Computed values

Ag1 Cs1 O1 [I4/mmm]
functional: r²SCAN
lattice parameter a: 10.25 angstrom
unit-cell edge length c: 6.196 angstrom
measured: a = 10.243, c = 6.168 Å (diffraction)

Cl6 Cs2 Ir1 Na1 [P$\bar{3}$m1]
functional: HSE06
lattice parameter a: 7.374 angstrom
unit-cell edge length c: 6.702 angstrom

Pt6 W1 Zn1 [P4/mmm]
functional: r²SCAN
lattice parameter a: 3.928 angstrom
unit-cell edge length c: 7.801 angstrom

NaLa2TaO6 [R3], F substituting for O (site 1 of 2), 1 in 24
functional: PBEsol
lattice parameter a: 5.848 angstrom
unit-cell edge length c: 14.16 angstrom
⟨d$_{NN}$⟩ at the dopant site: 2.223 angstrom
relative change in mean atomic volume: -0.335 %

S3 Sc2 [Fddd], $\mathrm{Cu_{Sc}}$ (site 2 of 2), 1 of 16 replaced
functional: r²SCAN
lattice parameter a: 7.353 angstrom
unit-cell parameter b: 10.43 angstrom
unit-cell edge length c: 22.06 angstrom
average nearest-neighbor distance at the 6-coordinate dopant site: 2.521 angstrom
relative change in mean atomic volume: -0.996 %

S6 Sn2 Ti1, 2D sheet
functional: r²SCAN
lattice parameter a: 6.264 angstrom
out-of-plane distance between the outermost atoms: 2.864 angstrom

Br1 Cu1 O2 Sr2 [R$\bar{3}$m], $\mathrm{Te_{Br}}$, 1 of 4 replaced
functional: r²SCAN
lattice parameter a: 4.053 angstrom
unit-cell edge length c: 28.80 angstrom
average nearest-neighbor distance at the 6-coordinate dopant site: 3.292 angstrom
relative change in mean atomic volume: 2.208 %

ThCr2Si2-type BaRh$_{2}$As$_{2}$, $\mathrm{Ru_{Rh}}$, 25% Ru doping
functional: r²SCAN
lattice parameter a: 4.078 angstrom
unit-cell edge length c: 12.91 angstrom
average nearest-neighbor distance at the 4-coordinate dopant site: 2.407 angstrom
relative change in mean atomic volume: 0.274 %

O1 Sc1 Ti1 [P4/nmm], $\mathrm{Sn_{Ti}}$, 1 of 8 replaced
functional: r²SCAN
lattice parameter a: 3.143 angstrom
unit-cell edge length c: 8.188 angstrom
⟨d$_{NN}$⟩ at the dopant site: 2.750 angstrom
relative change in mean atomic volume: 1.681 %

Ag1 C1 N1 O1 [P2$_{1}$/m]
functional: r2SCAN+D3(BJ)
lattice parameter a: 3.693 angstrom
unit-cell parameter b: 5.825 angstrom
unit-cell edge length c: 5.767 angstrom
measured: a = 5.474, b = 6.378, c = 3.417 Å (neutron powder diffraction, on the paper's own axes)

Mn1 Se4 Si1 Tl2 [I$\bar{4}$2m]
functional: HSE06
remark: not the ground state
lattice parameter a: 8.145 angstrom
unit-cell edge length c: 6.562 angstrom
calculated density: 6.162 g/cm3
average distance from each atom to its closest neighbor: 2.577 angstrom
shortest interatomic distance: 2.292 angstrom

Se1 Ti1, slab cut parallel to the (11$\bar{2}$0) plane, slab thickness of about 8 Å
functional: PBEsol
lattice parameter a: 5.815 angstrom
unit-cell parameter b: 6.755 angstrom
average distance from each atom to its closest neighbor: 2.488 angstrom
out-of-plane distance between the outermost atoms: 7.078 angstrom